Simulation summary

With PBE+D3(BJ), we obtain for a sheet of Ga4Se3S an electron effective mass of 0.19 electron masses.
With PBEsol, we obtain for chromium(III) telluride in No. 148 (remark: doubtful: it includes the strain energy of another functional's geometry) a formation energy of -0.1 eV per atom.
With r2SCAN, we obtain for Cr2Ti5N7 in No. 12 (C2/m order with 33% unlike pairs) (remark: doubtful: it includes the strain energy of another functional's geometry) an energy relative to the C2/m order with 38% unlike pairs of -13.87 meV/atom.
With SevenNet-0+D3(BJ) (machine-learned potential), we obtain for kyanite (Al2SiO5) (+1.5% uniaxial strain along [001]) a volume of 9 Å³ per atom. In experiments on unstrained Al2SiO5 (P-1), the volume is 9.14 Å³/atom (diffraction).